Calculated properties

formula; space group; system; functional; theoretical band-gap energy [eV]; experiment
ordered Hf2In0.5Al0.5; #65; keeping the Hf4InSn lattice; DFT-PBEsol; 0.0; -
Ga2MgS2Se2; #1; -; evGW0@r²SCAN; 3.9; -
BaTiO3; Amm2; -; DFT-PBEsol; 2.1; BaTiO3 (tetragonal, P4mm): band gap 3.3 eV
Pb7Bi3O2 (lead bismuth oxide); #139; -; DFT (LDA); 0.0; -
In3GaPAs3; P3m1; -1.5% biaxial strain in the (0001) plane; PBE0; 1.3; -
Cu3AsSSe3; #8; -; DFT (r2SCAN); 0.0; -
SiHBr3; #173; at a pressure of 2 GPa; r²SCANh; 5.7; -
PbSr2B3P3O15; #5; -; HSEsol; 6.6; -
Ga; #166; -; HSE12s; 0.0; Ga (Cmce): band gap 0 eV (a metal, no gap)
BaSiO3; #166; -0.75% biaxial strain parallel to (0001); hybrid DFT (HSE06); 5.6; -
C3H6Cl6Si3; P-1; -; HSE06+D3(BJ); 6.6; -
Sr2TiIrO6 (strontium titanium iridium oxide); #12; keeping the Sr2HfIrO6 lattice; hybrid DFT (HSE06); 0.0; -
MoWSi3C5; #160; -4.5% (0001) biaxial strain, out-of-plane dimension fixed; DFT-PBEsol; 0.0; -
FeCoRuGe (iron cobalt ruthenium germanide); #156; ordered P3m1 structure with 33% unlike-atom pairs; N12; 0.0; -
CN6O; Pnma; at 4 GPa; vdW-DF3-opt1; 3.2; -
intermetallic Cr3Al4; #139; -; DFT-PBEsol; 0.0; -
intermetallic BaCa2Al; #63; keeping the BaCa2Sn lattice; hybrid DFT (HSE06); 0.0; -
HfTiGe2O8; I-4; -1.6% biaxial strain in the (001) plane; rSCAN; 3.1; -
CuAlF4 (copper aluminum fluoride); #215; at a pressure of 4 GPa; hybrid DFT (HSE06); 2.8; -
intermetallic Co2AuCuSn4; #164; -; DFT-PBEsol; 0.0; -
Cu3AgGa2Al2Te8; C2; +1.6% biaxial strain in the (001) plane, other dimensions held; PBEsol0; 1.5; -
SrBaNH; #186; keeping the BaCaNH lattice; hybrid DFT (HSE06); 2.2; -
MnAlSi (manganese aluminum silicide); #62; -; hybrid DFT (HSE06); 2.0; -
SrYAuSe3 (strontium yttrium gold selenide); #63; -; SCAN+rVV10; 1.4; -
ordered NaSi0.75Ge0.25; #25; +0.5% biaxial strain parallel to (010); DFT (LDA); 0.0; -
AgMg5; I4/mcm; on the lattice of AgIn5; HSEsol; 0.0; -
NiAgIr6; P4/mmm; -; HSE12s; 0.0; -
NpI3 (neptunium iodide); #176; -; DFT (r2SCAN); 1.3; -
intermetallic Pd7Al; #139; -; HSE12; 0.0; -
PbMgSe2; Pmmn; -; HSE12s; 1.5; -
intermetallic RhNiCu2Al4; #38; -; hybrid DFT (HSE06); 0.0; -
ordered AgAlSTe0.5Se0.5; #1; ordered P1 structure with 67% unlike-atom pairs; r²SCAN0; 3.5; -